Calculations on KLaS$_{2}$ in R$\bar{3}$m with PET-OMAD-S (machine-learned potential) yield a volume of 28.3 Å³ per atom. Measurements on it find a volume of 28.79 Å³/atom (300 K, diffraction).